Crystal & Space group & System & Theory & Remark & Result & measured \\
\hline
Pb2BiTaO6 & Amm2 & +0.5% biaxial strain in the (001) plane & PBEsol & - & calculated band gap E$_{g}$ 1.47 eV & - \\
trigonal W$_{2}$SeTe$_{3}$ & P3m1 & (0001) biaxial strain, ε = +3.6% & LDA & - & volume per atom 24.0 A^3/atom & - \\
tetragonal zirconium disulfide & P4$_{2}$/nmc & - & PET-MAD-S 1.6+D3(BJ) (machine-learned potential) & - & formation energy -1.67 eV/atom & ZrS2 (hexagonal, P-3m1): formation enthalpy = -577.4 kJ/mol, or -1.995 eV/atom (298 K) \\
orthorhombic lithium gallium selenide & - & - & HSE06@PBE & - & calculated band gap E$_{g}$ 3.10 eV & band gap = 3.57 eV \\
tetragonal VNb$_{2}$CN$_{2}$ & I4mm & - & LDA & - & net magnetic moment μ 0.00 μB per atom & - \\
rutile magnesium fluoride & - & - & PBEsol & - & min. optical phonon freq. at Γ (imag. as negative) 84.09 cm-1; average high-frequency dielectric constant 2.033; mean long-wavelength refractive index 1.426; optical anisotropy Δn (n$_{e}$ − n$_{o}$) 0.014 & electronic permittivity = 1.91 (rutile), refractive index = 1.378 (rutile), size of the birefringence = 0.012 (single crystal, green light, optically positive) \\
cubic perovskite lead metastannate & Pm$\bar{3}$m & - & PBEsol & - & CBM effective mass 0.24 m₀ & - \\
monoclinic Sb$_{3}$B$_{5}$As$_{8}$ & Pm & lattice parameters set to Al$_{3}$B$_{5}$As$_{8}$ values & r2SCAN & - & mean distance to the closest neighbouring atom 2.082 Å; average first-shell bond length around the Sb site 2.579 Å & - \\
NiCuAl2 & P4/mmm & +3.6% biaxial strain in the (001) plane, other dimensions held & MACE-MPA-0 (machine-learned potential) & without LO-TO splitting & top zone-centre optical mode 286 cm-1 & - \\
monoclinic Sn$_{3}$GeO$_{8}$ & C2/m & (010) biaxial strain, ε = +1.5% & rigid-ion Morse (force field) & - & energy relative to the unstrained structure 6.688 meV atom⁻¹; avg. in-plane stress (+ = tension) 6.159 GPa & - \\
HfO2 & - & sheet & WC & - & IP 8.13 eV & - \\
Ti3MoRuCo & P4mm & +1% biaxial strain in the (001) plane, other dimensions held & PBE & - & mean distance to the closest neighbouring atom 2.668 Å; d$_{min}$(Mo–first shell) 2.696 Å; d$_{max}$ from Mo to its first coordination shell 2.723 Å & - \\
C15 MgZn2 & Fd-3m & - & PBEsol & - & unit cell dimension a 7.255 Å; density 5.395 g/cm³; mean distance to the closest neighbouring atom 2.713 Å & MgZn2 (η', distorted Ni2In (B8_2) type, P21/m): density = 4.34 g/cm³ (density from lattice constants, precipitate in Al-Zn-Mg alloy, electron diffraction) \\
trigonal GaB$_{2}$N$_{2}$P & P3m1 & lattice parameters set to AlB$_{2}$N$_{2}$P values & r2SCAN & - & elastic Debye temperature θ$_{D}$ 871.0 K & - \\
hexagonal CaCu$_{5}$ & P6/mmm & (11$\bar{2}$0)-plane biaxial strain: +1%, cell clamped out of plane & PET-OMat-S (machine-learned potential) & - & energy relative to the unstrained structure 1.993 meV atom⁻¹; avg. in-plane stress (+ = tension) 2.051 GPa & - \\
orthorhombic Na$_{2}$ZnSi$_{2}$O$_{6}$ & Fdd2 & [010] axis strained uniaxially by +2.25% & PBE+D4 & - & calculated band gap E$_{g}$ 3.82 eV & - \\
K2AuInI6 & P4/mmm & - & WC & doubtful & DOS near E$_{F}$ (about ±0.2 eV) 0.114 states/eV per atom & - \\
hexagonal Mn$_{6}$GaBi & P$\bar{6}$m2 & [0001] axis strained uniaxially by -0.8% & PBE & - & DOS near E$_{F}$ (about ±0.2 eV) 0.918 states/eV per atom; spin polarisation near the Fermi level -3.60 %; maximum atom-resolved spin moment 1.921 μ_B & - \\
MnCo3Ge2 & Pnma & - & PBE & - & maximum atom-resolved spin moment 3.150 μ_B & - \\
trigonal Ga$_{5}$AlAs$_{6}$ & P3m1 & - & PBE & - & volume per atom 23.7 A^3/atom & - \\
β-Si3N4 & P63/m & -0.8% biaxial strain in the (10-10) plane & RPBE & - & energy relative to the unstrained structure 1.958 meV atom⁻¹; avg. in-plane stress (+ = tension) -3.688 GPa & - \\
rhombohedral InAl$_{3}$O$_{6}$ & R3 & lattice parameters set to GaAl$_{3}$O$_{6}$ values & PBEsol & - & calculated band gap E$_{g}$ 4.10 eV & - \\
GeSiCSn & P3m1 & - & PBE & - & unit cell dimension a 3.767 Å; lattice parameter c 12.40 Å; density 5.043 g/cm³; mean distance to the closest neighbouring atom 2.196 Å; d$_{min}$(C–first shell) 1.899 Å; d$_{max}$ from C to its first coordination shell 2.283 Å & - \\
trigonal GeSi$_{4}$C & P3m1 & - & vdW-DF-cx & - & volume per atom 17.6 A^3/atom & - \\
AlBNP & P3m1 & - & LDA & - & formation energy -0.61 eV/atom & - \\
trigonal magnesium orthosilicate & P$\bar{3}$m1 & initial structure: P$\bar{3}$m1 & SevenNet-l3i5 (machine-learned potential) & - & formation energy -2.75 eV/atom & Mg2SiO4 (forsterite, Pnma): formation enthalpy = -2173 kJ/mol (298.15 K) \\
CuGaTe2 & R-3m & - & rSCAN & - & DOS near E$_{F}$ (about ±0.2 eV) 0.608 states/eV per atom; average Fermi velocity 6.513 10⁵ m/s & - \\
orthorhombic La-123 & - & - & PBEsol & - & density 6.726 g/cm³; mean distance to the closest neighbouring atom 2.100 Å; unit cell dimension a 3.869 Å; unit-cell edge length b 3.916 Å; lattice parameter c 11.67 Å; average La-site bond length (8 nearest neighbors) 2.493 Å & a = 3.923, c = 11.782 Å (La-123 structure, X-ray diffraction, on the paper's own axes) \\
SiO2 & P3221 & at 9 GPa & non-SCC DFTB (tight binding) & - & enthalpy difference with respect to the rutile structure 39.94 meV atom⁻¹ & - \\
BaZn2PAs & P3m1 & - & MACE-MPA-0 (machine-learned potential) & without LO-TO splitting & top zone-centre optical mode 248 cm-1 & - \\
orthorhombic NiFe & Pmmn & (001) biaxial strain, ε = -2% & PBEsol & - & volume per atom 10.6 A^3/atom & unstrained NiFe (P4/mmm): volume = 11.49 Å³/atom (diffraction) \\
cubic perovskite barium zirconate & - & +2.4% strain along [111], no Poisson relaxation & vdW-DF2 & - & calculated band gap E$_{g}$ 2.91 eV & unstrained BaZrO3 (perovskite, Pm-3m): band gap = 5.0 eV (powder, optical spectroscopy) \\